Computed values

[GGA-PBE] 2H-ZnS, [0001] axis strained uniaxially by -0.5%: volume = 20.1 Å³ per atom [experiment: unstrained ZnS (P63mc): volume 19.81 Å³/atom (diffraction)]
[GGA-PBEsol] ordered Sc0.875In0.125N (No. 12), +1% equibiaxial strain in (010), other strain components zero: calculated smallest direct gap = 0.367 eV
[GFN1-xTB (tight binding)] ordered W0.875Mo0.125 (No. 115): volume = 17.8 Å³ per atom
[PET-OMat-S (machine-learned potential)] AuCoHfLa (No. 38): volume = 21.2 Å³ per atom
[CHGNet 0.3.0 (machine-learned potential)] Mo2InAgO8 (No. 82): lowest optical phonon at the zone centre (negative if imaginary) = 53.54 cm⁻¹
[PBE+D3(BJ)] TaMoS2Se2 (P-6m2), -2.4% biaxial strain in the (0001) plane: density of states within about 0.2 eV of the Fermi level = 0.450 states/eV per atom, energy relative to the unstrained cell = 17.54 meV/atom, mean in-plane stress, positive in tension = -6.245 GPa
[GGA-PBEsol] half-Heusler BiPtLu: Poisson's ratio (Hill average) = 0.312, longitudinal speed of sound in a polycrystal = 3.473 km/s, transverse speed of sound in a polycrystal = 1.814 km/s, elastic Debye temperature = 210.2 K [experiment: Debye temperature 190 K (cubic half-Heusler, calorimetric, specific heat)]
[GGA-PBEsol] ordered In0.5Al0.5Bi (No. 160): volume = 34.9 Å³ per atom